First-principles data

Compound	Space group	Theory	Remark	Volume [Å³/atom]	observed
Nb4 Rh1 Ti4	I4/mmm	PET-MAD-S 1.6 (machine-learned potential)	-	17	-
hcp Ni	-	PBEsol	-	10	Ni (Fm-3m): volume = 10.94 Å³/atom (diffraction)
ordered Sn₀.₆Ge₀.₄	Imma	r2SCAN	-	30	-
Pd2 Pt6 W1	Immm	r2SCAN	-	15	-
Hf3 S2 Se1 Ta1 Te5	Pm	HSE06+D3(BJ)	-	25	-
ordered Cd₀.₈Zn₀.₂Se	I4̄	r2SCAN	-	28	-
Ag1 Cu1 V3	Fmm2	PBEsol	doubtful: it relaxed to a cell whose proportions differ from the given one's by over 8%	13	-
La1 O1 P1 Zn1	P4/nmm	r2SCAN	-	18	-
Ga1 Ge3 Mn8	Amm2	SevenNet-l3i5 (machine-learned potential)	doubtful: it relaxed to a cell whose proportions differ from the given one's by over 8%	13	-
Ag1 Cu1 Hf1 In1	F4̄3m	r2SCAN	-	18	-
As2 In6 N3 P1	P31m	r2SCAN	-	21	-
As2SSe2	C2/m	r2SCAN+D3(BJ)	-	22	-